Simulation summary

## BaMnSb2 [I4/mmm]
DFT (PBE) results
remark: not the ground state
atomic volume: 31 Å^3/atom
expt.: volume = 31.22 Å³/atom (diffraction)

## CsLiTa₂O₆ [Fm3̄m, #225]
DFT (PBEsol) results
remark: doubtful
orientationally averaged effective hole mass (harmonic average): 1.505 m_e